rhombohedral FLi3Pt2 (R-3m) / r2SCAN+rVV10 / cell volume per atom: 11.6 Å^3/atom
cubic lithium telluride (Pn-3m) / r2SCAN meta-GGA / cell volume per atom: 36.2 Å^3/atom [lab value: Li2Te (Fm-3m): volume = 22.93 Å³/atom (diffraction)]
rhombohedral S2TlZr (R-3m) / r2SCAN meta-GGA / cell volume per atom: 26.2 Å^3/atom
orthorhombic AlNiSi (Pnma) / r2SCAN meta-GGA / cell volume per atom: 13.3 Å^3/atom
tetragonal ordered Cd0.5Zn0.5SiAs2 (I-4) / HSE06 hybrid DFT / cell volume per atom: 22.8 Å^3/atom
trigonal F2O3Rb6Te2 (P3m1) / r2SCAN meta-GGA / cell volume per atom: 28.2 Å^3/atom
NaHg3 (Pm-3m) / r2SCAN meta-GGA / cell volume per atom: 24.8 Å^3/atom
hexagonal potassium dichloroiodate (P6_3/mmc) / DFT (PBE) / cell volume per atom: 43.0 Å^3/atom [lab value: KICl2 (P21/c): volume = 33.47 Å³/atom (diffraction)]
rhombohedral GeO3Sn (R-3) / rev-vdW-DF2 / cell volume per atom: 15.2 Å^3/atom
cubic K2NbO6Sb (Fm-3m) / DFT (PBEsol) / cell volume per atom: 12.6 Å^3/atom
orthorhombic CeCoSi2 (Cmcm) / r2SCAN meta-GGA / cell volume per atom: 16.6 Å^3/atom
hexagonal HfSZr (P-6m2) / DFT (PBEsol) / cell volume per atom: 19.3 Å^3/atom
rhombohedral GeHg3 (R-3m) / r2SCAN+rVV10 / cell volume per atom: 23.6 Å^3/atom
Heusler AlPd2Sc / r2SCAN meta-GGA / cell volume per atom: 15.9 Å^3/atom
monoclinic ClH3Li4O3 (P2_1/m) / r2SCAN meta-GGA / cell volume per atom: 11.0 Å^3/atom
orthorhombic CGaLu (Cmcm) / r2SCAN+rVV10 / cell volume per atom: 14.8 Å^3/atom